a SnPd3Mn2(1 1 -2) slab (C2/m) was studied in r2SCAN, where its surface energy equals 1.34 J/m².
Cu_Si in moganite (silicon dioxide) (C2/c) was studied in the study of a defect (r2SCAN, along one configuration coordinate), where its width of the defect's emission band at half its height, at 300 K equals 0.71 eV and its defect's Huang-Rhys factor equals 9.2.
The (110) surface of Cr2Si2O7 (C2/m) was studied in r2SCAN, where its ionization potential equals 6.25 eV.
Within r2SCAN, HfZrC2 (P4/mmm) is found to have an elongation of the equilibrium shape of 1.01, a flatness of the equilibrium shape of 1, a mean surface energy of the equilibrium shape of 1.781 J/m², a formation energy of a 5 nm particle of -0.828 eV per atom and a sphericity of the equilibrium shape of 0.81.
Within r2SCAN, a Ti4GeC3(10-12) slab (P6_3/mmc) is found to have a surface energy of 2.37 J/m².
Within the study of a defect in DD-RSH-CAM (with r2SCAN+rVV10's lattice and size correction), Zn_i in ordered Mg0.75Zn0.25Se (P-43m) is found to have a defect's donor level by DD-RSH-CAM, below the conduction-band bottom of 0.93 eV and a defect's deepest level by DD-RSH-CAM, from the nearer band edge of 0.93 eV.
Within r2SCAN, a neutral N vacancy in Ti5CN4 (R-3m) is found to have a change of the net moment by a vacancy of 0.00 μB.
Within evGW0 from r2SCAN, OII-hafnia is found to have a least direct gap by evGW0 of 5.54 eV. In the lab, HfO2 (monoclinic, P21/c) shows a smallest direct gap of 5.61 eV (powder, 300 K, diffuse reflectance).
Within r2SCAN, Pt8Ti (I4/mmm) is found to have a volume of 15.2 Å³ per atom. Experiment gives Pt8Ti (I4/mmm) a volume of 14.96 Å³/atom (diffraction).
Within r2SCAN+rVV10, InAsSe (Pnma) is found to have a shear modulus of 18 GPa and a Young's modulus of 45 GPa.
Sn2Ti5N3 (R-3m) was studied in r2SCAN+rVV10, where its volume equals 13.2 Å³ per atom.
a CuCoZr2Ge2(01-13) slab (P3m1) (nonmagnetic calculation) was studied in r2SCAN+rVV10, where its surface energy equals 2.21 J/m².